Crystal; Symmetry; System; Theory; Remark; Result; observed
rhombohedral LaAlO3; -; under uniaxial strain of +2.4% in the [1-100] direction, other dimensions fixed; GGA-PBE; -; computed electronic band gap 3.81 eV; unstrained LaAlO3 (perovskite, R-3c): band gap = 5.6 eV
MgSnO2; No. 6; -; SevenNet-0 (machine-learned potential); -; cell volume per atom 15.9 Å³/atom; -
La3YO6; No. 156; +1% isotropic strain within the (0001) plane; AM05; doubtful; hole effective mass (harmonic mean over directions) 2.123 m₀; -
La2FeScO6; No. 148; ε_[0001] = -3%, uniaxial; WC; -; computed electronic band gap 0.00 eV; -
chalcopyrite CuGaSe2; I-42d; at 6 GPa; GGA-PBEsol; without LO-TO splitting; highest-frequency Γ mode without LO–TO splitting 279 cm^-1; CuGaSe2 (I-42d) at ambient pressure: highest zone-centre phonon = 257 cm⁻¹ (polarised infrared reflectivity)
Sn2S3Se; -; sheet, +6% uniaxial strain along a shortest lattice vector, other dimensions held; HSE06 hybrid DFT; -; computed minimum vertical band gap 1.870 eV; -
GdOBr; No. 129; -3% isotropic strain within the (001) plane; PBE+D3(BJ); -; cell volume per atom 19.9 Å³/atom; -
KLi7Fe2O6; No. 12; -; PBE+U; -; "unit-cell parameter a 10.22 Å; unit-cell parameter b 3.610 Å; c-axis lattice parameter 10.18 Å; cell angle beta (conventional cell) 92.10 deg"; -
Pt3Fe; C2/m; -; EAM (force field); -; cell volume per atom 13.9 Å³/atom; Pt3Fe (Pm-3m): volume = 14.42 Å³/atom (diffraction)
GeSn3Si2N8; No. 5; +1.5% isotropic strain within the (001) plane; SevenNet-l3i5 (machine-learned potential); -; "ΔE vs. the undeformed cell 5.019 meV atom⁻¹; average of the two in-plane principal stresses (tension taken as positive) 4.130 GPa"; -
2H-SiGe; -; ε_[11-20] = -4.5%, uniaxial; Tersoff (force field); without LO-TO splitting; highest-frequency Γ mode without LO–TO splitting 471 cm^-1; Si0.5Ge0.5 (diamond-type random alloy, Fd-3m): highest zone-centre phonon = 490 cm⁻¹ (film, 300 K, Raman scattering)
spinel Si3N4; -; external pressure of 8 GPa; revPBE; -; computed electronic band gap 3.40 eV; Si3N4 (cubic spinel, Fd-3m) at ambient pressure: band gap = 4.8 eV (powder, soft X-ray absorption and emission spectroscopy)
Hf3NbO8; No. 121; ε_[001] = -0.5%, uniaxial; GGA-PBE; -; cell volume per atom 11.2 Å³/atom; -
ScTaFe4; No. 164; -; GGA-PBE; -; E_f -0.23 eV/atom; -
NaSbF6; Fm-3m; -0.8% uniaxial strain along [110]; RPBE; doubtful; hole effective mass (harmonic mean over directions) 5.235 m₀; -
Cd4Be3SeTe6; No. 160; -; GGA-PBE; -; cell volume per atom 29.4 Å³/atom; -
GaInAsN; No. 160; -; PET-MAD-S 1.6 (machine-learned potential); -; E_f 0.10 eV/atom; -
SnZnTe2; No. 187; -; DFT-LDA; -; softest optical mode frequency at q = 0 (negative if unstable) -29.38 cm^-1; -
VSn2S6; P-3m1; -2% biaxial strain in the (0001) plane; PBE+D3(BJ); -; "maximum site-projected spin moment 1.014 μ_B; ΔE vs. the undeformed cell 7.606 meV atom⁻¹; average of the two in-plane principal stresses (tension taken as positive) -3.230 GPa"; -
KCs3BrICl2; No. 123; -; PET-OMat-S (machine-learned potential); -; cell volume per atom 48.1 Å³/atom; -
Cs2InTlH6; No. 225; -; r2SCAN meta-GGA; -; conduction-band effective mass 0.41 m₀; -
Pb2ZrTiO6; No. 225; external pressure of 7.5 GPa; r2SCAN meta-GGA; -; "unit-cell parameter a 7.991 Å; D_calc 8.454 g/cm³; avg. NN distance rNN 2.127 Å; distance from lead to the closest atom in its first coordination shell 2.826 Å; longest Pb–neighbour distance in the first coordination sphere 2.826 Å; ΔV/V0 -3.736 %"; -
BaSnO3; No. 65; in the unit cell of PbSnO3; RPBE; -; computed minimum vertical band gap 1.208 eV; unstrained BaSnO3 (cubic perovskite, Pm-3m): smallest direct gap = 3.1 eV (single crystal, optical transmission)
CaCu5-type LaCo5; -; under uniaxial strain of +1% in the [1-100] direction, other dimensions fixed; GGA-PBEsol; -; "DOS near EF (about ±0.2 eV) 1.590 states/eV per atom; near-EF spin polarization -79.77 %; maximum site-projected spin moment 1.498 μ_B; ΔE vs. the undeformed cell 0.670 meV atom⁻¹; uniaxial stress σ (positive in tension) 1.738 GPa"; unstrained LaCo5 (P6/mmm): ordered moment = 1.76 μB (for Co, 293 K, time-of-flight neutron powder diffraction)
Y3TlZnP4; No. 215; -; GGA-PBE; without LO-TO splitting; highest-frequency Γ mode without LO–TO splitting 297 cm^-1; -
Sr2IrCrO6; No. 123; -; PBE+U; -; E_f -2.30 eV/atom; -
rutile GeO2; No. 136; -; RPBE; -; hole effective mass (harmonic mean over directions) 1.386 m₀; -
TiCrSn; Pnma; -; GGA-PBE; -; maximum site-projected spin moment 0.150 μ_B; -
CdHgSSe; No. 156; -; WC; doubtful: it includes the strain energy of another functional's geometry; E_f -0.39 eV/atom; -
In3I2Br; No. 187; -; GGA-PBE; without LO-TO splitting; highest-frequency Γ mode without LO–TO splitting 99 cm^-1; -
CsTlBr3; No. 221; ε_[110] = -3%, uniaxial; PET-OMAD-S (machine-learned potential); -; "ΔE vs. the undeformed cell 1.897 meV atom⁻¹; uniaxial stress σ (positive in tension) -0.537 GPa"; -
Pb3ZrO5; I4/mcm; at 1.5 GPa; GGA-PBEsol; -; "unit-cell parameter a 6.860 Å; c-axis lattice parameter 12.00 Å; D_calc 9.327 g/cm³; avg. NN distance rNN 2.189 Å; distance from zirconium to the closest atom in its first coordination shell 1.949 Å; longest Zr–neighbour distance in the first coordination sphere 1.949 Å"; -